Computed values

| crystal | symmetry | case | theory | mean atomic volume [Å3/atom] | experiment |
|---|---|---|---|---|---|
| Nb$_3$TaO$_8$ | C222, no. 21 | +1% equibiaxial strain in (100) | r²SCAN | 12.1 | - |
| SiGeAs$_2$O | P2$_1$, no. 4 | - | r²SCAN | 21.0 | - |
| Co2PI | P-6m2 | - | PET-OMat-S (machine-learned potential) | 15.9 | - |
| WTiCN | P-3m1 | - | GGA-PBEsol | 10.1 | - |
| BiSbAs2O10 | P-1 | - | WC | 14.3 | - |
| KSnP | P63mc | - | r²SCAN | 29.6 | - |
| Cs$_2$GeBrI$_5$ | I4mm, no. 107 | - | GGA-PBEsol | 39.5 | - |
| GeSb$_2$Se$_2$Te$_2$ | R-3m, no. 166 | - | GGA-PBE | 27.9 | - |
| rhombohedral LaAlO3 | R-3c | - | GGA-PBE | 11.2 | volume = 10.85 Å³/atom (diffraction) |
| Pb$_3$CGe$_2$ | P3m1, no. 156 | - | LDA | 26.0 | - |
| PbZnSb4O12 | P-31m | - | SevenNet-l3i5 (machine-learned potential) | 13.7 | - |
| Si4Sn3Ge | P-43m | - | GGA-PBEsol | 25.5 | - |